DFT results

DFT (PBEsol) gives the point defect In_Ge in rhombohedral Li2BaCd2Ge2 [R-3m, rhombohedral] (1 out of 8) a N(E) within ~0.4 eV of EF of 0.313 states/eV per atom.
r2SCAN+D4 predicts that the point defect V_B⁰ in AlB2-type UB2 (36-atom supercell) has a N(E) within ~0.4 eV of EF of 1.023 states/eV per atom.
OFR2 gives the point defect N_i⁰ in trigonal TaVN [P3m1, trigonal] (27-atom supercell) a N(E) within ~0.4 eV of EF of 0.576 states/eV per atom.
optB86b-vdW gives tetragonal CrPd2Au [P4/mmm, tetragonal] a N(E) within ~0.4 eV of EF of 0.969 states/eV per atom, a near-EF spin polarization of 69.09 % and a maximum spin magnetic moment on a single atom of 3.256 μ_B.
HSE06 hybrid DFT predicts that the point defect W_Nb in tetragonal Ta5NbRh2 [P-4m2, tetragonal] (1 out of 4) has a N(E) within ~0.4 eV of EF of 0.492 states/eV per atom.
DFT (PBEsol) predicts that the point defect Fe_Ni⁰ (next to 4 Fe and 8 Pt) in monoclinic Fe2Pt4Ni3 [C2/m, monoclinic] (36-atom supercell) has a N(E) within ~0.4 eV of EF of 1.041 states/eV per atom, a near-EF spin polarization of -32.18 %, a total spin moment ms of the cell of 38.67 μ_B and a maximum spin magnetic moment on a single atom of 3.023 μ_B.
rMGGAC gives cubic LiSr2RuO6 [Fm-3m, cubic] a N(E) within ~0.4 eV of EF of 0.499 states/eV per atom.
r2SCAN meta-GGA gives monoclinic Nb3VAs4Te4 [C2, monoclinic] a N(E) within ~0.4 eV of EF of 0.455 states/eV per atom, a near-EF spin polarization of 26.96 %, a maximum spin magnetic moment on a single atom of 2.043 μ_B and an enthalpy of mixing ΔH_mix from the Immm end members NbAsTe and VAsTe of -13.38 meV/atom.
BLYP gives the point defect Ga_B (site 3 of 4) in monoclinic FeCo2NiB4 [Pm, monoclinic] (1 out of 16) a N(E) within ~0.4 eV of EF of 0.431 states/eV per atom.
r2SCAN+SOC gives the point defect V_Ga⁰ (next to 2 Fe and 9 Ga) in orthorhombic MnFeGa12 [Amm2, orthorhombic] (28-atom supercell) a N(E) within ~0.4 eV of EF of 0.337 states/eV per atom.
HSEsol predicts that cubic Co [Fm-3m, cubic] has a N(E) within ~0.4 eV of EF of 0.429 states/eV per atom, a near-EF spin polarization of -65.30 % and a maximum spin magnetic moment on a single atom of 2.004 μ_B. In experiments on Co (cubic close-packed (fcc), nanocrystalline, Fm-3m), the ordered moment is 1.8 μB (film, 21.6 nm, for Co, 300 K, SQUID magnetometry).
r2SCAN-L predicts that orthorhombic Pd3Se [Cmcm, orthorhombic] has a N(E) within ~0.4 eV of EF of 0.574 states/eV per atom.
HSE12 gives hexagonal Sc2AsTe [P63/mmc, hexagonal] a N(E) within ~0.4 eV of EF of 0.371 states/eV per atom.
TPSS gives HfPtAl [P31m] a N(E) within ~0.4 eV of EF of 0.428 states/eV per atom.
r2SCAN meta-GGA predicts that the point defect V_Ge⁰ (site 4 of 11) in monoclinic SnGe11 [Pm, monoclinic] (24-atom supercell) (remark: doubtful: a label or description may not fit the structure that was computed) has a N(E) within ~0.4 eV of EF of 0.159 states/eV per atom.
DFT (PBEsol) predicts that cubic ScTaRuIr [F-43m, cubic] has a N(E) within ~0.4 eV of EF of 0.818 states/eV per atom.
r2SCAN+SOC predicts that the point defect B_i⁰ in cubic Mg2Th [Fd-3m, cubic] (24-atom supercell) has a N(E) within ~0.4 eV of EF of 0.828 states/eV per atom.
HSE06 hybrid DFT gives the point defect In_Pd in tetragonal SrRhPdP2 [I-4m2, tetragonal] (1 out of 5) a N(E) within ~0.4 eV of EF of 0.383 states/eV per atom.
DFT-LDA predicts that orthorhombic Zn4InPbSi2As8 [Amm2, orthorhombic] has a N(E) within ~0.4 eV of EF of 0.309 states/eV per atom.
r2SCAN meta-GGA gives the point defect Nb_U in tetragonal UFe2P2 [I4/mmm, tetragonal] (1 out of 5) (remark: doubtful: the cells may be in different spin or electronic states, so their differences needn't come from the stated change) a N(E) within ~0.4 eV of EF of 0.644 states/eV per atom, a near-EF spin polarization of 15.00 %, a total spin moment ms of the cell of 5.208 μ_B and a maximum spin magnetic moment on a single atom of 1.773 μ_B.
PBEsol+D3(BJ) predicts that the point defect O_i⁰ in triclinic Sn3Si4C3 [P1, triclinic] (30-atom supercell) has a N(E) within ~0.4 eV of EF of 0.173 states/eV per atom.
DFT (PBEsol) predicts that monoclinic Sc3AsSe2 [C2/m, monoclinic] has a N(E) within ~0.4 eV of EF of 0.476 states/eV per atom, a shear modulus (VRH average) of 51.79 GPa, an E_VRH of 130.3 GPa, a νH of 0.258, a speed of sound (longitudinal, polycrystalline) of 5.550 km/s and a polycrystalline transverse sound velocity of 3.168 km/s.
optB88-vdW gives ScZr2Fe [P4mm] a N(E) within ~0.4 eV of EF of 1.030 states/eV per atom.
r2SCAN meta-GGA gives the point defect Hf_Ti (next to 4 Co, 4 Mo and 6 Ti) in tetragonal Ti4MoCo3 [P4/mmm, tetragonal] (1 out of 16) a N(E) within ~0.4 eV of EF of 0.954 states/eV per atom.
optB88-vdW predicts that the point defect H_i⁰ in orthorhombic La2Ru5Si4 [Fmmm, orthorhombic] (33-atom supercell) (remark: doubtful: the average over energy may be far from the value at the Fermi level itself, and can even change the other way) has a N(E) within ~0.4 eV of EF of 0.330 states/eV per atom.
r2SCAN meta-GGA gives SnGe3Si [R3m] a N(E) within ~0.4 eV of EF of 0.042 states/eV per atom.
DFT (PBEsol) gives the point defect V_Pd⁰ (10-fold site) in monoclinic BaPt4Pd8 [C2/m, monoclinic] (26-atom supercell) a N(E) within ~0.4 eV of EF of 1.215 states/eV per atom.
DFT-LDA predicts that a neutral C vacancy (site 4 of 6) in VSiC2 [P3m1] (48-atom cell) has a N(E) within ~0.4 eV of EF of 0.446 states/eV per atom.
HSE06 hybrid DFT predicts that tetragonal TiAgAl2 [P4/mmm, tetragonal] has a N(E) within ~0.4 eV of EF of 0.355 states/eV per atom.
HSEsol predicts that the point defect V_Ba⁰ (site 1 of 2) in tetragonal Ba8Sb5Te [I-4, tetragonal] (28-atom supercell) has a N(E) within ~0.4 eV of EF of 0.707 states/eV per atom.
r2SCAN+D3(BJ) predicts that the point defect Ga_Al (12-fold site) in monoclinic ZrCu4Al8 [C2/m, monoclinic] (1 out of 16) has a N(E) within ~0.4 eV of EF of 0.312 states/eV per atom.
DFT-LDA gives the point defect Ni_Rh in rhombohedral Ca2Rh3As [R-3m, rhombohedral] (1 out of 12) a N(E) within ~0.4 eV of EF of 0.554 states/eV per atom.